DFT results

formula & symmetry & measured & functional & heat of formation [eV atom⁻¹] \\
\hline
SrPbTi2O6 & Imm2 & - & DFT (r2SCAN) & -2.99 \\
LiBaCu2Sb2 & P-3m1 & - & DFT (r2SCAN) & -0.59 \\
LiOsAl2 & Fm-3m & - & DFT (r2SCAN) & -0.42 \\
NaLi3Zn2I8 & P2_1/m & - & r²SCAN+rVV10 & -1.08 \\
Sc2ZrO5 & P-1 & - & DFT (LDA) & -3.86 \\
Li3PdH3 & P4/mmm & - & DFT (r2SCAN) & -0.46 \\
K2ZrAs2O6 & R-3m & - & hybrid DFT (HSE06) & -2.07 \\
Li2PtSi & P6_3/mmc & - & DFT (r2SCAN) & -0.61 \\
Li2CaHg & Fm-3m & - & r²SCAN+rVV10 & -0.25 \\
epsilon-Ti2N & P42/mnm & formation enthalpy -397.4 kJ/mol (handbook value quoted as experimental) & DFT (r2SCAN) & -1.46 \\
Tb2CdTl3 & Cmmm & - & DFT (r2SCAN) & -0.38 \\
BaCu2Si & R-3m & - & DFT-PBEsol & -0.28 \\
CaRhHgH & P-6m2 & - & DFT (r2SCAN) & -0.48 \\
Sc2CrO6 & C2/c & - & DFT (r2SCAN) & -2.83 \\
Tl2Ba2AgO6 & I4/mmm & - & DFT (r2SCAN) & -1.45 \\
BaRhH2 & P3121 & - & r²SCAN+rVV10 & -0.42 \\